{"compound": "gamma′-trinickel aluminide", "system": "uniaxial strain ∥ [001]: +1%", "experimental value": "unstrained Ni3Al (cubic Cu3Au type (L1_2), Pm-3m): ordered moment 0.075 μB (for Ni, magnetisation)", "method": "HSE06", "average DOS within approximately ±0.2 eV of the Fermi level [states/eV per atom]": 0.218, "spin polarization around the Fermi energy [%]": 19.39, "max. atomic spin moment ms [Bohr magnetons]": 0.526, "ΔE vs. the undeformed cell [meV atom⁻¹]": 0.405, "uniaxial stress (tension positive) [GPa]": 1.264}
{"compound": "monoclinic SbNTe", "space_group": "P2₁/c", "method": "optB88-vdW", "remark": "doubtful: the cell isn't fully relaxed", "directionally averaged hole effective mass (harmonic mean) [m₀]": 0.246}
{"compound": "tetragonal CaZn₂SiAs", "space_group": "I4mm", "method": "PBEsol", "ΔHf [eV/atom]": -0.36}
{"compound": "monoclinic WInO₄", "space_group": "P2₁/c", "system": "uniaxial strain ∥ [100]: -2.4%", "method": "SevenNet-0 (machine-learned potential)", "remark": "without LO-TO splitting", "highest optical phonon frequency at Γ [cm⁻¹]": 722}
{"compound": "MoSi", "space_group": "P213", "method": "r2SCAN", "softest optical mode frequency at q = 0 (negative if unstable) [cm⁻¹]": 120.9}
{"compound": "Sr2RuGa", "space_group": "R3m", "method": "r2SCAN", "ρ(300 K) [μΩ-cm]": 24.2}
{"compound": "trigonal MoVSe₂Te₂", "space_group": "P3m1", "method": "r2SCAN+rVV10", "remark": "without LO-TO splitting", "highest optical phonon frequency at Γ [cm⁻¹]": 332}
{"compound": "Ba2Ag2S2Se", "space_group": "C2/m", "system": "+1.5% biaxial strain in the (001) plane", "method": "PBEsol", "ΔE vs. the undeformed cell [meV atom⁻¹]": 3.685, "avg. in-plane stress (+ = tension) [GPa]": 1.415}